Calculated properties

With PBEsol, we obtain for B7AlN8 [P3m1] a frequency of the lowest Γ-point optical mode (negative values denote imaginary frequencies) of 126.8 cm⁻¹, a lattice thermal conductivity at 300 K, averaged over x, y and z of 260.1 W/(m·K), a lattice thermal conductivity κ_⊥ (normal to c) at 300 K of 336.8 W/(m·K), a c-axis component of the lattice thermal conductivity tensor at 300 K of 106.8 W/(m·K) and a mean phonon thermal conductivity κ_ph at 300 K, excluding phonon-isotope scattering of 343.8 W/(m·K). With r²SCAN+D3(BJ), we obtain for MoVS2Se2 [P3m1] (at 4 GPa) a magnetization M of 0.2 μB/atom. Calculations on Ni2RbCs3O4 [Amm2] with HSE06 yield a magnetization M of 0.4 μB/atom. Calculations on germanium diselenide [I4/mcm] (cell parameters taken from PbSe2) with PBEsol yield a D(E) averaged from about 0.2 eV below to about 0.2 eV above E_F of 0.118 states/eV per atom. Calculations on NaTlSe2 [R-3m] with revTPSS yield a theoretical min. direct gap of 0.408 eV. With SG4, we obtain for zincblende mercury telluride (uniaxial strain ε = +2% along [111]) an average volume per atom of 35 Å³ per atom. Experiment gives unstrained HgTe (F-43m) a volume of 33.70 Å³/atom (diffraction). With r2SCAN, we obtain for CdCu2GeSeTe3 [Cm] (biaxial ε_∥ = -1.5%, (001) plane) a lattice parameter along the a axis of 8.465 angstrom, a lattice parameter b of 8.483 angstrom, a length of lattice vector c of 7.299 angstrom, a crystal density of 5.975 g/cm^3, a ⟨d_NN⟩ of 2.503 angstrom and a shortest center-to-vertex distance in the Te coordination polyhedron of 2.555 angstrom. Calculations on Co2RuNb [P4/mmm] (+3% [001]/[110] shear strain) with PBEsol yield a D(E) averaged from about 0.2 eV below to about 0.2 eV above E_F of 1.031 states/eV per atom, an average v_F of 3.317 10⁵ m/s, an energy difference ΔE with respect to the unstrained lattice of 6.359 meV atom⁻¹ and a stress in shear of 5.493 GPa. Calculations on Cd2Zn2SSe2Te [Amm2] with LC-ωPBE yield a theoretical bandgap energy of 6.2 eV. Calculations on SnCd3S3Te [R3m] (cell parameters taken from Cd3ZnS3Te) with HSE06 yield a theoretical min. direct gap of 1.718 eV. Calculations on BiLi2NaI6 [R3] ((0001) in-plane biaxial strain of +3%, no out-of-plane cell relaxation) with DD-RSH-CAM+SOC yield a theoretical min. direct gap of 2.972 eV. With PBE0, we obtain for Ca4OS3 [Pmn2_1] (remark: without LO-TO splitting) a highest phonon wavenumber at q = 0 (without LO–TO splitting) of 379 cm⁻¹.